Calculations on δ-TiN with DFT-PBE yield a cell volume per atom of 9.6 Å³/atom. Experiment gives it a volume of 9.51 Å³/atom (diffraction). Calculations on TaWCrN3 (P-6) with MACE-MPA-0 (machine-learned potential) yield a cell volume per atom of 10.2 Å³/atom. With DFT-PBE, we obtain for AlB3P4 (#215) (+1.5% uniaxial strain along [111]) a cell volume per atom of 14.1 Å³/atom. Calculations on LaLuTa2O8 (P2) with MACE-MPA-0 (machine-learned potential) yield a cell volume per atom of 13.3 Å³/atom. Calculations on murashkoite (FeP) with DFT-PBEsol yield a cell volume per atom of 11.0 Å³/atom. Measurements on it find a volume of 11.80 Å³/atom (diffraction). With Stillinger-Weber (force field), we obtain for ordered ZnS0.5Se0.5 (#8) (+0.5% biaxial strain in the (100) plane) a cell volume per atom of 21.6 Å³/atom. With optB88-vdW, we obtain for Sn2GeSi (Pmm2) a cell volume per atom of 29.3 Å³/atom. Calculations on VTa2C3 (#71) with MACE-MPA-0 (machine-learned potential) yield a cell volume per atom of 10.6 Å³/atom. Calculations on Ge3Si7 (Cm) (-1.2% uniaxial strain along [100]) with Tersoff (force field) yield a cell volume per atom of 20.6 Å³/atom. Calculations on hcp Os (at 5 GPa) with DFT-PBEsol yield a cell volume per atom of 13.8 Å³/atom. In the lab, Os (P63/mmc) at ambient pressure shows a volume of 13.99 Å³/atom (diffraction). With DFT-PBEsol, we obtain for BeGeAs2 (P3m1) a cell volume per atom of 19.7 Å³/atom. With DFT-PBEsol, we obtain for Hf2BiLiO6 (#121) (at 4 GPa) a cell volume per atom of 12.5 Å³/atom. Calculations on NiIn2F4 (#139) with DFT-r2SCAN (remark: not the ground state) yield a cell volume per atom of 16.5 Å³/atom. With MACE-MPA-0 (machine-learned potential), we obtain for ordered PbTi0.5Zr0.5O3 (#123) a cell volume per atom of 13.8 Å³/atom. With Stillinger-Weber (force field), we obtain for Zn2CdS2Se (#156) (+1.2% biaxial strain in the (0001) plane) a cell volume per atom of 22.6 Å³/atom. With DFT-PBE, we obtain for ordered CdS0.75Se0.25 (#8) (at 4 GPa) a cell volume per atom of 25.3 Å³/atom. With rigid-ion Morse (force field), we obtain for ScAlO3 (R32) (R3 order with 43% unlike pairs) a cell volume per atom of 10.1 Å³/atom. Measurements on ScAlO3 (Pnma) find a volume of 9.30 Å³/atom (diffraction). Calculations on HfSiO4 (F-43m) with DFT-r2SCAN yield a cell volume per atom of 22.8 Å³/atom. Experimentally, HfSiO4 (I41/amd) has a volume of 10.73 Å³/atom (diffraction). With PET-OMAD-S (machine-learned potential), we obtain for Au2In3Sb (R3m) a cell volume per atom of 23.9 Å³/atom. Calculations on L10 PtCo with WC yield a cell volume per atom of 13.0 Å³/atom. Experimentally, PtCo (P4/mmm) has a volume of 13.34 Å³/atom (diffraction). Calculations on ordered In0.25Ga0.75Se0.625S0.375 (#156) (at 0.5 GPa) with PBE+D3(BJ) yield a cell volume per atom of 24.2 Å³/atom. Calculations on L10 PdFe (at 5 GPa) with MEAM (force field) yield a cell volume per atom of 13.3 Å³/atom. With PET-OMat-S (machine-learned potential), we obtain for In3PSb2 (#156) a cell volume per atom of 33.1 Å³/atom. Calculations on ordered In0.5Ga0.5Se0.25Te0.75 (#42) (+3% biaxial strain in the (100) plane) with MACE-MPA-0 (machine-learned potential) yield a cell volume per atom of 32.0 Å³/atom. Calculations on LiI (#186) with DFT-PBE yield a cell volume per atom of 33.7 Å³/atom. Measurements on LiI (Fm-3m) find a volume of 27.00 Å³/atom (diffraction). With DFT-PBE, we obtain for TiPt2NiSi4 (Pm) (+0.8% biaxial strain in the (010) plane) a cell volume per atom of 14.9 Å³/atom. With DFT-r2SCAN, we obtain for AuHf2 (#139) a cell volume per atom of 20.2 Å³/atom. Experiment gives it a volume of 20.19 Å³/atom (diffraction). With DFT-PBE, we obtain for YGa2N3 (Cm) a cell volume per atom of 14.0 Å³/atom. Calculations on Ir5La (#191) with vdW-DF2 yield a cell volume per atom of 19.6 Å³/atom. In experiments on it, the volume is 17.63 Å³/atom (diffraction). Calculations on BiScO3 (R3c) (at 5 GPa) with DFT-r2SCAN yield a cell volume per atom of 13.1 Å³/atom. When BiScO3 (C2) at ambient pressure is measured, the volume is 13.73 Å³/atom (diffraction). Calculations on Ruddlesden-Popper SnSr2O4 (#139) (-2% biaxial strain in the (001) plane) with DFT-PBEsol yield a cell volume per atom of 14.4 Å³/atom. With rVV10, we obtain for InB2N3 (Fmm2) a cell volume per atom of 11.3 Å³/atom.